First-principles data

PET-OMat-S (machine-learned potential) gives siderite (CFeO3) (space group No. 167) (ε_[1-100] = +3%, uniaxial) a mean atomic volume of 10.3 Å^3/atom. When unstrained CFeO3 (R-3c) is measured, the volume is 9.75 Å³/atom (diffraction). LDA gives O4TaV (space group No. 65) (+1% biaxial strain parallel to (100), zero out-of-plane strain) a net spin moment of 0.33 Bohr magnetons per atom. PBE+D3(BJ) gives BGaNP (space group No. 187) a mean atomic volume of 14.9 Å^3/atom. SevenNet-l3i5 (machine-learned potential) predicts that Mn2O6SnTi (space group No. 146) has a bulk modulus B of 155 GPa. PET-OMAD-S+D3(BJ) (machine-learned potential) predicts that AsPSeTe2 (space group R3m) has a mean atomic volume of 23.0 Å^3/atom. LAK gives C4SiSn3 (space group No. 215) (+0.8% biaxial strain parallel to (001)) a conduction-band effective mass of 0.50 m_e. LDA predicts that SnFeGe (space group Ima2) (spins ferromagnetic) has a net spin moment of 0.44 Bohr magnetons per atom. PBE gives HfMoN4V2 (space group No. 10) (-1.6% biaxial strain parallel to (001)) a mean atomic volume of 9.7 Å^3/atom.